K₂Re₃Se₆ (C2/c, No. 15)
functional: r2SCAN meta-GGA
volume: 24.8 Å³/atom

LaMgAl4 (F-43m)
functional: r2SCAN meta-GGA
volume: 20.9 Å³/atom

Cd₂GeO₄ (cadmium orthogermanate) (Cmcm, No. 63)
functional: r2SCAN+rVV10
volume: 13.2 Å³/atom
lab value: Cd2GeO4 (Pnma): volume = 13.54 Å³/atom (diffraction)

WReB₄ (P-6m2, No. 187)
functional: r2SCAN meta-GGA
volume: 9.3 Å³/atom

Ni13Bi3As12 (R-3m)
functional: r2SCAN meta-GGA
volume: 15.8 Å³/atom

NbMoAs₂S₄ (P2/m, No. 10)
functional: r2SCAN meta-GGA
volume: 20.7 Å³/atom

NaIrSe2 (R-3m)
functional: r2SCAN meta-GGA
volume: 20.5 Å³/atom

Ba₂OBr₂ (Ibam, No. 72)
functional: r2SCAN meta-GGA
volume: 31.8 Å³/atom

ZnBeTe2 (P-4m2)
functional: r2SCAN meta-GGA
volume: 25.5 Å³/atom

LiBi₂Te₄ (R-3m, No. 166)
functional: r2SCAN meta-GGA
volume: 32.1 Å³/atom

LaMg₂Ni (Cmcm, No. 63)
functional: r2SCAN meta-GGA
volume: 22.3 Å³/atom
lab value: volume = 22.75 Å³/atom (diffraction)

CuAlS₂ (copper aluminum disulfide) (Cm, No. 8)
functional: HSE06+D3
volume: 17.9 Å³/atom
lab value: CuAlS2 (I-42d): volume = 18.38 Å³/atom (diffraction)

BaLuCu₄ (P6/mmm, No. 191)
functional: r2SCAN meta-GGA
volume: 20.9 Å³/atom

Ge3SiO8 (P3221)
functional: r2SCAN meta-GGA
volume: 13.3 Å³/atom

TlBa2TaO6 (Fm-3m)
functional: r2SCAN+rVV10
volume: 14.8 Å³/atom

Y₆Mg₇Ga₈O₂₈ (P-1, No. 2)
functional: r2SCAN meta-GGA
volume: 12.0 Å³/atom

WO3 (P21/c)
functional: r2SCAN meta-GGA
volume: 13.3 Å³/atom
lab value: WO3 (P4/nmm): volume = 13.83 Å³/atom (diffraction)

CaInCl₃ (Cmcm, No. 63)
functional: r2SCAN meta-GGA
volume: 28.6 Å³/atom

Ba₂BiSb₂ (Immm, No. 71)
functional: DFT (PBE)
volume: 37.5 Å³/atom
lab value: volume = 36.55 Å³/atom (293 K, diffraction)

SrCl2·2H2O (C2/c)
functional: r2SCAN+rVV10
volume: 13.1 Å³/atom
lab value: volume = 13.23 Å³/atom (2 K, diffraction)

Cs₂Pd₂Pt (P-3m1, No. 164)
functional: r2SCAN meta-GGA
volume: 41.1 Å³/atom

SrCaNi4 (R-3m)
functional: r2SCAN meta-GGA
volume: 15.8 Å³/atom

Mg₂Rh₂PdSn₄ (P3m1, No. 156)
functional: r2SCAN meta-GGA
volume: 20.7 Å³/atom

CeOs₃ (Pm-3m, No. 221)
functional: DFT (PBE)
volume: 16.9 Å³/atom

Cu7Sn2S8 (Pm)
functional: r2SCAN meta-GGA
volume: 18.9 Å³/atom

Ru₂Os₁₀B₁₅ (Cmcm, No. 63)
functional: r2SCAN meta-GGA
volume: 9.8 Å³/atom

Ti₅Nb₅Ge₆ (Amm2, No. 38)
functional: r2SCAN meta-GGA
volume: 16.3 Å³/atom

gunningite (ZnSO₄·H₂O)
functional: r2SCAN meta-GGA
volume: 9.8 Å³/atom
lab value: volume = 9.83 Å³/atom (diffraction)

Na₂SnSe₂ (Pnma, No. 62)
functional: r2SCAN+rVV10
volume: 26.9 Å³/atom

PbCuAsS3 (Pmn21)
functional: r2SCAN+rVV10
volume: 22.4 Å³/atom
lab value: volume = 22.44 Å³/atom (diffraction)

TlCdBr₃ (Pnma, No. 62)
functional: r2SCAN+rVV10
volume: 29.4 Å³/atom
lab value: volume = 29.86 Å³/atom (diffraction)

Sr₅Br₈Cl₂ (P4/n, No. 85)
functional: r2SCAN+rVV10
volume: 30.3 Å³/atom